Computed values

Calculations on calcium metastannate [R$\bar{3}$, No. 148] (uniaxial strain ε = -0.5% along [0001]) with rigid-ion Morse (force field) yield a volume of 13.3 Å³/atom. In experiments on unstrained CaSnO3 (R-3), the volume is 13.29 Å³/atom (diffraction).
With DFT (PBE), we obtain for erbium cobalt germanide (ErCo6Ge6) [#191] an energy of formation of -0.34 eV/atom.
Calculations on MnZn$_{5}$O$_{6}$ [P3m1, No. 156] with DFT-LDA yield a net moment of 0.41 μB/atom.
Calculations on NbMoCSi [R3m, No. 160] with r2SCAN meta-GGA yield an energy of formation of -0.24 eV/atom.
Calculations on CsNaPb2Br6 [P4/mmm] with PET-OMAD-S (machine-learned potential) yield an energy of formation of -1.24 eV/atom.
With r2SCAN meta-GGA, we obtain for GaAlBi$_{2}$ [Pmc2$_{1}$, No. 26] a density of 6.649 g/cm³, a mean distance to the nearest neighbour of 2.747 Å, a lattice constant a of 4.484 Å, a lattice constant b of 7.756 Å, a lattice constant c of 7.391 Å and a mean distance from the Bi site to its 4 nearest neighbours of 2.753 Å.
Calculations on Li$_{3}$AuO$_{2}$ [R$\bar{3}$c, No. 167] with MACE-MPA-0+D3(BJ) (machine-learned potential) yield an elastic constant C11 of 84.46 GPa, an elastic constant C12 of 50.92 GPa, an elastic constant C13 of 41.00 GPa, an elastic constant C33 of 319.9 GPa and an elastic constant C44 of -32.39 GPa.
Calculations on Mn$_{3}$InGaO$_{6}$ [Cm, No. 8] with r2SCAN meta-GGA yield a net moment of 0.00 μB/atom.
Calculations on CdZn$_{2}$O$_{3}$ [Imm2, No. 44] ((001) biaxial strain, ε = +3%) with DFT (PBEsol) yield an energy relative to the unstrained cell of 4.970 meV/atom and a mean in-plane stress, positive in tension of 1.945 GPa.
Calculations on hcp Cu [P63/mmc] with PET-MAD-S 1.6 (machine-learned potential) yield a shear modulus (Hill average) of 48.73 GPa, a Young's modulus (Hill average) of 130.8 GPa, an elastic constant C11 of 211.1 GPa, an elastic constant C12 of 117.7 GPa, an elastic constant C13 of 82.77 GPa and an elastic constant C33 of 252.7 GPa. Experimentally, Cu (Fm-3m) has a shear modulus of 48 GPa (polycrystal, 293 K) and a Young's modulus of 129.8 GPa (298 K, OFHC grade).
With AM05, we obtain for titanium monosilicide [Cmmm, No. 65] a calculated band gap of 0.00 eV. As measured, TiSi (Pnma) has a band gap of 0 eV (metallic, no gap).
Calculations on ThInTe [P4/nmm, No. 129] with DFT (PBEsol) yield a density of states within about 0.2 eV of the Fermi level of 0.545 states/eV per atom, a shear modulus (Hill average) of 35.75 GPa, a Young's modulus (Hill average) of 92.52 GPa, an elastic constant C11 of 116.4 GPa, an elastic constant C12 of 80.80 GPa and an elastic constant C13 of 51.26 GPa.
With DFT (PBEsol), we obtain for L10 PtPd [P4/mmm] (-1.5% biaxial strain in the (001) plane) a volume of 14.6 Å³/atom.
Calculations on SnSiO$_{4}$ [Imm2, No. 44] with PBEsol+U (remark: doubtful) yield a hole mass (harmonic mean over directions) of 3.286 m_e.
Calculations on Sb$_{2}$AlFeO$_{6}$ [Pmm2, No. 25] with DFT (PBEsol) (remark: not the ground state; doubtful: the gap is so narrow that the bands may be inverted) yield a hole mass (harmonic mean over directions) of 0.376 m_e.
With MACE-MPA-0 (machine-learned potential), we obtain for RbLaSi$_{2}$O$_{6}$ [P4/mmm, No. 123] a volume of 10.5 Å³/atom.
Calculations on InGa$_{2}$P$_{3}$ [Imm2, No. 44] ((001) biaxial strain, ε = +1%) with GW (G₀W₀@PBE) yield a calculated band gap of 1.98 eV.
With BLYP, we obtain for In$_{2}$GaN$_{3}$ [P3m1, No. 156] (remark: doubtful: it includes the strain energy of another functional's geometry) an energy of formation of -0.08 eV/atom.
Calculations on a sheet of WMoSe4 with DFT-LDA yield an ionization energy of 5.47 eV.
Calculations on Ca2OsH6 [Fm-3m] (+2% biaxial strain in the (110) plane, other dimensions held) with HSE06 hybrid DFT yield a calculated smallest direct gap of 3.986 eV.
Calculations on HfSe2 [P63/mmc] with PET-MAD-S 1.6 (machine-learned potential) (remark: doubtful: it includes the strain energy of another functional's geometry) yield an energy of formation of -1.32 eV/atom.
With DFT (PBEsol), we obtain for monoclinic VTiTaHfSi8 [#8] (uniaxial strain ∥ [010]: +2%, transverse dimensions constant) a density of states within about 0.4 eV of the Fermi level of 0.472 states/eV per atom, an energy relative to the unstrained cell of 4.647 meV/atom and a uniaxial stress, positive in tension of 5.066 GPa.
With DFT (PBE), we obtain for Ru$_{2}$GeSi [P2$_{1}$, No. 4] a density of 9.002 g/cm³, a mean distance to the nearest neighbour of 2.428 Å, a lattice constant a of 4.806 Å, a lattice constant b of 4.817 Å, a lattice constant c of 4.827 Å and a β of the conventional cell of 91.06 °.
With DFT (PBE), we obtain for CuAu-I ordered InGaAs$_{2}$ a shear modulus (Hill average) of 30.55 GPa, a Young's modulus (Hill average) of 77.04 GPa, an elastic constant C11 of 97.03 GPa, an elastic constant C12 of 23.65 GPa, an elastic constant C13 of 39.49 GPa and an elastic constant C33 of 84.08 GPa.
Calculations on Mg$_{2}$SnSiO$_{6}$ [R3, No. 146] with DFT (PBE) yield a lowest optical phonon at the zone centre (negative if imaginary) of 187.9 cm⁻¹.
Calculations on RbKCl$_{2}$ [P4/mmm, No. 123] (uniaxial strain ε = -2.4% along [001]) with PBE+SOC yield an energy relative to the unstrained cell of 2.435 meV/atom and a uniaxial stress, positive in tension of -1.106 GPa.
With HSE06@PBE, we obtain for ferroelectric lithium metatantalate [R3c, No. 161] (uniaxial strain ε = -1.5% along [11$\bar{2}$0]) a calculated band gap of 5.62 eV. Experimentally, unstrained LiTaO3 (R3c) has a band gap of 4.7 eV.
With r2SCAN meta-GGA, we obtain for barium disulfide [C2/c, No. 15] a volume of 29.7 Å³/atom. As measured, it has a volume of 29.04 Å³/atom (diffraction).
With r2SCAN meta-GGA, we obtain for Cs2AuCuO2 [C2/m] a mean electron mass of 1.02 m_e.
With DFT (PBE), we obtain for BaCO3 [Pnma] a mean electron mass of 0.59 m_e.
Calculations on PbSc$_{2}$ZrO$_{6}$ [P2$_{1}$/c, No. 14] with DFT (PBEsol) yield a mean distance from the Pb site to its 4 nearest neighbours of 2.382 Å.
With DFT (PBEsol), we obtain for TiTaNb$_{2}$N$_{4}$ [P3m1, No. 156] ((0001) biaxial strain, ε = +1.5%) a density of states within about 0.2 eV of the Fermi level of 0.294 states/eV per atom, an energy relative to the unstrained cell of 10.31 meV/atom and a mean in-plane stress, positive in tension of 10.54 GPa.